DFT results

CrF3 (R-3c) / PET-OMATPES (a learned potential that was trained on r²SCAN), at its own relaxed structure and not DFT's / cell volume per atom: 11.4 Å³/atom
LaPO4 (P21/c) / r²SCAN+rVV10 / K_0: 122 GPa [experimental value: bulk modulus 125 GPa (single crystal, high-pressure single-crystal X-ray diffraction)]